First-principles data

InGaPSb in Pmm2 / LDA / volume: 26.2 A^3/atom
TaWN2 in Cm / PBEsol / volume: 12.0 A^3/atom
β-cristobalite SiO2 in I-42d, -0.5% biaxial strain in the (001) plane / PW91 / volume: 15.5 A^3/atom [expt.: unstrained SiO2 (P3221): volume = 12.54 Å³/atom (diffraction)]
Hg5S3SeTe in Imm2, at 8 GPa / Stillinger-Weber (force field) / volume: 24.3 A^3/atom
aluminium nitride in P63/mmc / r2SCAN+D3(BJ) / volume: 8.4 A^3/atom [expt.: AlN (P63mc): volume = 10.43 Å³/atom (diffraction)]
In4PBi3 in Amm2, +0.5% uniaxial strain along [010] / LDA / volume: 26.3 A^3/atom
SiGe in Pmma, at 3 GPa / Tersoff (force field) / volume: 20.6 A^3/atom
Ni3Cu3Al2 in R-3m / PBE / volume: 12.0 A^3/atom
ReMoO6 in Cmmm, +0.75% biaxial strain in the (100) plane / PET-MAD-S 1.6 (machine-learned potential) / volume: 14.8 A^3/atom
NaSn2As2 in R-3m / PET-OMAD-S (machine-learned potential) / volume: 25.5 A^3/atom [expt.: volume = 25.55 Å³/atom (diffraction)]
stannite copper zinc tin sulphide, +2.25% biaxial strain in the (110) plane / PET-OMat-S (machine-learned potential) / volume: 20.9 A^3/atom [expt.: unstrained Cu2ZnSnS4 (I-4): volume = 20.02 Å³/atom (293 K, diffraction)]
FeNiO2 in P4/mmm, -2.25% biaxial strain in the (001) plane / PBE / volume: 9.7 A^3/atom
rock-salt AlSb in Fm-3m, at 0.5 GPa / PBE / volume: 23.7 A^3/atom [expt.: AlSb (F-43m) at ambient pressure: volume = 28.86 Å³/atom (diffraction)]
La5N4P in C2/m / PET-MAD-S 1.6 (machine-learned potential) / volume: 19.6 A^3/atom
Ta2W3N5 in Cm, +1.5% biaxial strain in the (010) plane / MACE-MPA-0 (machine-learned potential) / volume: 10.5 A^3/atom
KSnSb in P63mc / PET-OMAD-S+D3(BJ) (machine-learned potential) / volume: 33.4 A^3/atom [expt.: volume = 35.89 Å³/atom (diffraction)]
YNbO4 in P-4m2 / PBEsol / volume: 11.3 A^3/atom [expt.: YNbO4 (C2/c): volume = 12.36 Å³/atom (diffraction)]
SrMg in Pm-3m / r²SCAN / volume: 36.9 A^3/atom
La2TiScO6 in P4/mmm / PET-OMat-S (machine-learned potential) / volume: 13.0 A^3/atom
AuCuO4 in Amm2, at 2 GPa / vdW-DF-C09 / volume: 10.3 A^3/atom
Sr2AlTaO6 in P4/mmm / MACE-MPA-0 (machine-learned potential) / volume: 12.4 A^3/atom
WMoN2 in P3m1 / PET-OMat-S (machine-learned potential) / volume: 10.2 A^3/atom
TaWRu2 in Pmmm, at 20 GPa / PET-OMat-S (machine-learned potential) / volume: 14.5 A^3/atom
TiAg3 in Pm-3m / MACE-MPA-0 (machine-learned potential) / volume: 17.9 A^3/atom